AgBaIn2 (R3m); r²SCAN+SOC; volume: 31 Å³/atom
Al2Se3TeTl2 (P3m1); optPBE-vdW; density of states within about 0.2 eV of the Fermi level: 0.090 states/eV per atom
Ge3Pt4Si5 (P-43m); rMS-RPBEl; energy of formation: -0.4 eV/atom
CdCu2Se4Si (I-42m); DFT (PBEsol); elastic constant C13: 58.63 GPa; elastic constant C33: 85.83 GPa; elastic constant C44: 35.01 GPa; Poisson's ratio (Hill average): 0.337; longitudinal speed of sound in a polycrystal: 4.341 km/s; transverse speed of sound in a polycrystal: 2.153 km/s
GeSnO3 (R-3c); r2SCAN meta-GGA; hole mass (harmonic mean over directions): 1.298 m_e
F5GaRb2 (P4/mmm); PBEsol+D3(BJ); energy of formation: -2.8 eV/atom
La3S8Y (P1); r2SCAN meta-GGA; transverse speed of sound in a polycrystal: 2.324 km/s; elastic Debye temperature: 263.5 K
BaSi2 (P4332), +2.4% biaxial strain in the (001) plane; r2SCAN meta-GGA; energy relative to the unstrained cell: 8.970 meV/atom; mean in-plane stress, positive in tension: 2.276 GPa
AsPTa2 (Imm2); DFT (PBEsol) (remark: doubtful); phonon-limited resistivity at 300 K: 22 μΩ cm
Cs2NaSbSe4 (I-42m); vdW-DF3-opt1; energy of formation: -0.9 eV/atom
CaAg2SiSe4 (I222); r²SCAN+D3(BJ); volume: 24 Å³/atom
antiperovskite Sc3InN (Pm-3m); WC; volume: 17 Å³/atom; vs measured: volume = 17.60 Å³/atom (diffraction)
AlIn2N3 (Imm2); HSE06 hybrid DFT; calculated smallest direct gap: 1.612 eV
In4N2PAs (R3m); DFT-LDA; density of states within about 0.2 eV of the Fermi level: 0.147 states/eV per atom
Ag2Se2Sr (P-3m1); DFT-LDA; bulk modulus: 65 GPa
SiTa (P213); OFR2 (remark: doubtful: it includes the strain energy of another functional's geometry); energy of formation: -0.4 eV/atom
AlGaS2SrTe2 (Pnc2); r2SCAN meta-GGA; mean distance from S to its 2 nearest neighbours: 2.294 Å
HfIr2Pt (Cmmm); r2SCAN meta-GGA; lattice constant a: 5.632 Å; lattice constant b: 5.634 Å; lattice constant c: 3.908 Å; density: 20.30 g/cm³; mean distance to the nearest neighbour: 2.790 Å; mean distance from Hf to its 12 nearest neighbours: 2.799 Å
AlHfIrRu (F-43m), ε_[111] = +2%, uniaxial; DFT (PBEsol); energy relative to the unstrained cell: 5.288 meV/atom; uniaxial stress, positive in tension: 5.694 GPa
Cl2F2KRb (Cmcm); DFT (PBEsol); shear modulus (Hill average): 8.66 GPa; Young's modulus (Hill average): 23.02 GPa; highest zone-centre vibration of the computed cell: 430.5 cm⁻¹; energy of mixing from RbClF and KClF in the I4/mmm structure: 4.960 meV/atom; Poisson's ratio (Hill average): 0.329; longitudinal speed of sound in a polycrystal: 3.481 km/s
Y2NiGe (Amm2); DFT (PBEsol); volume: 21 Å³/atom
AuKSe (Pnma); r2SCAN meta-GGA; mean electronic relative permittivity: 4.232; long-wavelength refractive index (mean over directions): 2.057
F2Sr (P-62m); DD-RSH-CAM+SOC; calculated smallest direct gap: 12.87 eV
As2CrHf (P-3m1), -2% biaxial strain parallel to (0001); HSE06 hybrid DFT; density of states within about 0.4 eV of the Fermi level: 0.308 states/eV per atom; largest spin moment on one atom: 3.351 μB; energy relative to the unstrained cell: 8.689 meV/atom; mean in-plane stress, positive in tension: -3.868 GPa